Calculated properties

VSn2S6, sheet | PBE | density of states N(E) averaged over approximately E$_F$ ± 0.2 eV 0.507 states/eV per atom | highest spin magnetic moment among all atomic sites 0.000 Bohr magnetons
Ni$_3$C (Pnma, no. 62) | r2SCAN | density of states N(E) averaged over approximately E$_F$ ± 0.4 eV 0.637 states/eV per atom
gamma TiAl, ε$_{biax}$ = -1.2% in the (100) plane | LDA (remark: without LO-TO splitting) | maximum zone-center phonon frequency (no LO-TO splitting) 330 1/cm
filled skutterudite CeFe4P12 (No. 204) | HSE06 | computed smallest direct gap 1.553 eV; vs experiment: band gap = 0.13 eV (filled skutterudite, single crystal, fit to activated behaviour)
Al2SeS, sheet, +2% biaxial strain in its plane | WC | computed smallest direct gap 2.563 eV
TiF3, sheet, -1% biaxial strain in its plane | r2SCAN | highest spin magnetic moment among all atomic sites 0.906 Bohr magnetons | total energy per atom referenced to zero strain 2.008 meV/atom | average in-plane stress σ$_{2D}$ (+ tensile, − compressive) -0.615 N/m
MoCrSi$_2$ (P2$_1$, no. 4), -2.4% (001) biaxial strain, out-of-plane dimension fixed | revPBE (remark: doubtful) | highest spin magnetic moment among all atomic sites 0.001 Bohr magnetons
Ta$_4$Co$_7$Ge$_6$ (Im$\bar{3}$m, no. 229) | r2SCAN (remark: doubtful) | E$_f$ -0.23 eV per atom